Simulation summary

[DFT (LDA)] simple cubic BaBiO₃, at a pressure of 4 GPa: optical reflectance for 589 nm light = 5.948 %, refractive index at a wavelength of 589 nm = 1.627, extinction coefficient κ (λ = 589 nm) = 0.135, refractive index at a wavelength of 193 nm = 2.387, extinction coefficient κ (λ = 193 nm) = 1.290
[SevenNet-0 (machine-learned potential)] CuNbO3 [C2/m]: mean atomic volume = 14.5 Å³ per atom [measured: volume 13.54 Å³/atom (diffraction)]
[HSE06+D3(BJ)] C₄H₁₀F₄GeS₂ [P2₁/c]: computed band-gap energy = 5.92 eV
[DFT-PBEsol] CaZrN2O8 [P-3]: mean atomic volume = 10.9 Å³ per atom
[evGW@r2SCAN] RbBrCl₂ [R-3m]: computed band-gap energy = 6.14 eV
[vdW-DF-C09] Y₂CrPt₃Si₄ [P-4m2]: total magnetic moment per atom = 0.23 μB/atom
[rVV10] CH₇P₇O₄ [Pc], at a pressure of 1.5 GPa (remark: doubtful): directionally averaged hole effective mass (harmonic mean) = 1.402 m_0
[DFT-PBEsol] Fe14CoPd [I4/mmm]: mean atomic volume = 11.4 Å³ per atom